First-principles data

CoAs2O6 in P-31m was studied in r²SCAN+U, where its bulk modulus B equals 169 GPa.
cobalt ferrite (CoFe2O4) in R3m was studied in r²SCAN+U, where its maximum on-site magnetic moment equals 3.95 μB, its volume magnetization μ_0M equals 0.78 T and its min(E_non-FM) − E_FM equals -151 meV per magnetic atom. In the lab, CoFe2O4 (spinel, Fd-3m) shows a saturation magnetisation of 0.534 T (298 K).
PdV4P5 in P6_3/mmc was studied in DFT-r2SCAN, where its mass density equals 5.42 g/cm³, its cohesive energy (E_coh) equals 4.75 eV atom⁻¹ and its DOS(E_F) equals 0.41 per eV per atom.
Within DFT-PBE, Ir2HoSi in I4_1/amd (remark: 4f moments left out) is found to have a net magnetic moment μ of 0.00 μ_B/atom.
Within a test of r²SCAN's magnetic order (no splitting calculated), MnCu3K4F12 in P4_2/mmc is found to have a mean altermagnetic spin-splitting energy calculated with the HSE06 hybrid functional of 0.000 eV.
Fe2K3F8 in I4/mmm was studied in DFT-r2SCAN, where its theoretical direct band gap equals 1.70 eV.
Within DFT-r2SCAN, Na2SrSnI6 in P21/m is found to have a theoretical bandgap of 2.60 eV.
Within DFT-PBE, SmPdHg in P-62m is found to have a formation enthalpy of -0.71 eV atom⁻¹.
ReMn3C in P4/mmm was studied in DFT-r2SCAN, where its atomic volume equals 12.7 A^3/atom.
Within DFT-r2SCAN, Y2NiO4 in I4/mmm is found to have an atomic volume of 11.9 A^3/atom.
Fe2Li7O2Cl8 in R-3m was studied in r²SCAN+U+rVV10, where its net magnetic moment μ equals 0.00 μ_B/atom.
Within DFT-PBE, Gd2NaCF3 in R3m is found to have a formation enthalpy of -2.40 eV atom⁻¹.
Within DFT-HSE06, In3Li3K2O7 in P31m is found to have a theoretical bandgap of 3.48 eV.
AgLaAs in P4/nmm was studied in DFT-r2SCAN, where its atomic volume equals 25.3 A^3/atom.
Within DFT-r2SCAN, Os7Nb6Ta2B2 in Cmmm is found to have a net magnetic moment μ of 0.00 μ_B/atom.
Ru2NpSi in Fm-3m was studied in DFT-r2SCAN, where its atomic volume equals 16.0 A^3/atom.
Within revPBE+D3, CNCl in Pmmn is found to have a mass density of 1.65 g/cm³.
Cd2Si2SbAs3 in C2 was studied in r²SCAN+rVV10, where its atomic volume equals 25.1 A^3/atom.
BiYRb2S4 in P2/m was studied in DFT-HSE06, where its theoretical bandgap equals 2.74 eV.
WTeS in R3m was studied in DFT-HSE06, where its theoretical direct band gap equals 2.03 eV.
Within DFT-r2SCAN, Cu3BiS3 in R3c is found to have an atomic volume of 19.2 A^3/atom. As measured, Cu3BiS3 (P212121) has a volume of 19.26 Å³/atom (diffraction).
aluminum chloride oxide (AlOCl) in Pmmn was studied in r²SCAN+rVV10, where its O p-orbital contribution to the top of the valence band equals 4 %.
Ni5Fe4Ge3 in P4/mmm was studied in DFT-r2SCAN, where its bulk modulus B equals 175 GPa.
Within DFT-r2SCAN, Re7Mo4K5O31 in Amm2 is found to have a mass density of 6.82 g/cm³, an energy relative to competing phases of 45 meV atom⁻¹, a cohesive energy (E_coh) of 5.53 eV atom⁻¹ and a DOS(E_F) of 0.26 per eV per atom.